First-principles data

orthorhombic Sb2S3; SCAN (remark: without LO-TO splitting); top zone-centre optical mode 338 1/cm
AlB2-type MgB2 (P6/mmm, hexagonal); DFT-LDA (remark: without LO-TO splitting); top zone-centre optical mode 708 1/cm
B1 RbBr; revTPSS (remark: without LO-TO splitting); top zone-centre optical mode 77 1/cm; vs expt.: RbBr (Fm-3m): highest zone-centre phonon = 88 cm⁻¹ (film, far-infrared transmission)
double perovskite Cs2NaFeCl6; BEEF-vdW (remark: without LO-TO splitting); top zone-centre optical mode 259 1/cm; vs expt.: highest zone-centre phonon = 299.7 cm⁻¹ (single crystal, 110 K, polarised Raman scattering)